Calculated properties

CoRh in P3m1 | PET-OMat-S (machine-learned potential) (remark: not the ground state) | cell volume per atom: 12.7 Å^3/atom
In₃Ni₂ in P-3m1 | PET-OMat-S (machine-learned potential) | cell volume per atom: 18.2 Å^3/atom; vs experiment: volume = 17.65 Å³/atom (diffraction)
AlBSb₂ in C2/m | DFT-LDA | cell volume per atom: 20.8 Å^3/atom
InScN₂ in R-3m, at 6 GPa | GGA-PBEsol | cell volume per atom: 11.6 Å^3/atom
Ta₂ZrHfO₈ in P-4m2 | MACE-MPA-0 (machine-learned potential) | cell volume per atom: 11.1 Å^3/atom
Ga₃AlAs₄ in Cm, Cm order with 46% unlike pairs | GFN1-xTB (tight binding) | cell volume per atom: 23.4 Å^3/atom
FeCr₂Li₃O₆ in C2/m | PBE+U | cell volume per atom: 9.2 Å^3/atom
Ni₂SeS in P-6m2 | SevenNet-l3i5 (machine-learned potential) | cell volume per atom: 14.3 Å^3/atom
Mo₂Sr₃O₉ in R-3c, at 6 GPa | DFT-LDA | cell volume per atom: 11.8 Å^3/atom
Cu2O in Pn-3m, +1.2% biaxial strain in the (110) plane | rigid-ion Morse (force field) | cell volume per atom: 13.0 Å^3/atom; vs experiment: unstrained Cu2O (Pn-3m): volume = 12.96 Å³/atom (diffraction)
ScGaIn₂P₄ in P3m1 | MACE-MPA-0+D3(BJ) (machine-learned potential) | cell volume per atom: 24.4 Å^3/atom
Ti₂LaCsS₆ in P-6m2, at 1.5 GPa | PET-OMat-S (machine-learned potential) | cell volume per atom: 21.8 Å^3/atom